Task: estimate the DFT (r2SCAN) result for Nb<sub>2</sub>ZnC (niobium zinc carbide) (P6<sub>3</sub>/mmc).
Answer: length of lattice vector a 3.137 Å, unit-cell edge length c 13.63 Å, D<sub>calc</sub> 7.523 g/cm^3, nearest-neighbor distance averaged over all atoms 2.345 Å, minimum distance from C to its nearest neighbors 2.176 Å and longest center-to-vertex distance in the C coordination polyhedron 2.176 Å

Q: What does DFT (r2SCAN) give for ScRuPtSn intermetallic (I-4m2)?
A: The length of lattice vector a is 4.317 Å, the unit-cell edge length c is 7.192 Å, the D<sub>calc</sub> is 11.39 g/cm^3 and the nearest-neighbor distance averaged over all atoms is 2.809 Å.

Q: What does DFT (r2SCAN) give for AlB2-type MnB<sub>2</sub> (uniaxial strain ε = +1.5% along [1-100])?
A: The length of lattice vector a is 3.037 Å, the unit-cell edge length c is 3.014 Å, the D<sub>calc</sub> is 5.328 g/cm^3, the nearest-neighbor distance averaged over all atoms is 1.927 Å, the minimum distance from B to its nearest neighbors is 1.740 Å and the longest center-to-vertex distance in the B coordination polyhedron is 1.757 Å.
In the lab, unstrained MnB2 (AlB2 type, P6/mmm) shows a = 3.007, c = 3.037 Å. In the lab, unstrained MnB2 (hexagonal, P6/mmm) shows a density of 5.3 g/cm³ (298 K).

Q: What does HSE06+D3 give for PbBrI (R-3m)?
A: The length of lattice vector a is 4.539 Å, the unit-cell edge length c is 40.95 Å, the D<sub>calc</sub> is 5.646 g/cm^3, the nearest-neighbor distance averaged over all atoms is 3.146 Å, the minimum distance from I to its nearest neighbors is 3.229 Å and the longest center-to-vertex distance in the I coordination polyhedron is 3.229 Å.

Task: estimate the DFT (r2SCAN) result for marcasite FeTe<sub>2</sub> (Pnnm) (pressure: 3 GPa).
Answer: length of lattice vector a 5.192 Å, unit cell dimension b 6.185 Å, unit-cell edge length c 3.839 Å, D<sub>calc</sub> 8.379 g/cm^3, nearest-neighbor distance averaged over all atoms 2.526 Å and minimum distance from Te to its nearest neighbors 2.526 Å
As measured, FeTe2 (Pnnm) has a = 5.29, b = 6.27, c = 3.86 Å (on the paper's own axes). As measured, FeTe2 (Pnnm) at ambient pressure has a density of 8.094 g/cm³ (300 K).

Task: estimate the DFT (r2SCAN) result for InAlP2 (R3m) (+1% biaxial strain in the (11-20) plane).
Answer: length of lattice vector a 4.045 Å, unit-cell edge length c 39.92 Å, D<sub>calc</sub> 3.619 g/cm^3, nearest-neighbor distance averaged over all atoms 2.438 Å, minimum distance from Al to its nearest neighbors 2.371 Å and longest center-to-vertex distance in the Al coordination polyhedron 2.452 Å

Q: What does rVV10 give for Ti2Sn3S7Se3 (P3m1) (+0.75% uniaxial strain along [11-20])?
A: The length of lattice vector a is 3.680 Å, the unit-cell edge length c is 29.48 Å, the D<sub>calc</sub> is 4.366 g/cm^3, the longest center-to-vertex distance in the S coordination polyhedron is 2.616 Å and the strain averaged over the two transverse directions is -0.218 %.

Task: estimate the hybrid DFT (HSE06) result for MgTlO6I (P312) (at 16 GPa).
Answer: length of lattice vector a 5.042 Å, unit-cell edge length c 4.473 Å, D<sub>calc</sub> 7.615 g/cm^3, nearest-neighbor distance averaged over all atoms 1.899 Å, minimum distance from O to its nearest neighbors 1.845 Å and longest center-to-vertex distance in the O coordination polyhedron 1.982 Å

Task: estimate the DFT (r2SCAN) result for Ca2Ta2O7 (Fd-3m) (-3% uniaxial strain along [111]).
Answer: length of lattice vector a 10.38 Å, D<sub>calc</sub> 6.595 g/cm^3, nearest-neighbor distance averaged over all atoms 2.035 Å, minimum distance from O to its nearest neighbors 1.944 Å, longest center-to-vertex distance in the O coordination polyhedron 2.255 Å and strain averaged over the two transverse directions 0.668 %
As measured, unstrained Ca2Ta2O7 (pyrochlore, Fd-3m) has a = 10.42 Å.

Q: What does DFT (r2SCAN) give for Cu<sub>4</sub>MnSe<sub>4</sub> (copper manganese selenide) (I-42m)?
A: The length of lattice vector a is 5.570 Å, the unit-cell edge length c is 11.25 Å, the D<sub>calc</sub> is 5.946 g/cm^3, the nearest-neighbor distance averaged over all atoms is 2.416 Å, the minimum distance from Mn to its nearest neighbors is 2.468 Å and the longest center-to-vertex distance in the Mn coordination polyhedron is 2.785 Å.

Task: estimate the hybrid DFT (HSE06) result for geikielite (MgTiO<sub>3</sub>).
Answer: length of lattice vector a 5.043 Å, unit-cell edge length c 13.87 Å, D<sub>calc</sub> 3.920 g/cm^3 and nearest-neighbor distance averaged over all atoms 1.898 Å
As measured, it has a = 5.054, c = 13.905 Å (geikielite, powder, 298 K, after cooling from 890 C, X-ray diffraction) and a density of 3.85 g/cm³ (hexagonal, 298 K).

Q: What does DFT (r2SCAN) give for Ta<sub>5</sub>Ni intermetallic (P-1)?
A: The length of lattice vector a is 3.316 Å, the unit cell dimension b is 5.390 Å, the unit-cell edge length c is 6.263 Å, the D<sub>calc</sub> is 15.82 g/cm^3, the nearest-neighbor distance averaged over all atoms is 2.761 Å and the mean Ni–neighbor distance (8 nearest neighbors) is 2.760 Å.